{"compound": "C10H10F6IN2P", "space_group": "C2/m", "experiment": "volume 12.15 Å³/atom (100 K, diffraction)", "method": "r2SCAN+D4", "atomic volume [A^3/atom]": 11.8}
{"compound": "Ta2WMoCo8", "space_group": "P3m1", "method": "r2SCAN+rVV10", "net magnetization [μ_B/atom]": 1.15}
{"compound": "Zn3PrBi2", "space_group": "P-3m1", "system": "+1.2% (0001) biaxial strain", "method": "HSE06", "N(E) within ~0.2 eV of E_F [states/eV per atom]": 0.329, "near-E_F spin polarization [%]": 11.15, "largest on-site spin moment [Bohr magnetons]": 1.944}
{"compound": "Sr2RhPtSi2", "space_group": "P-4m2", "method": "SevenNet-l3i5 (machine-learned potential)", "remark": "doubtful: it relaxed to a cell whose proportions differ from the given one's by over 8%; without LO-TO splitting", "highest optical phonon frequency at Γ [cm-1]": 283}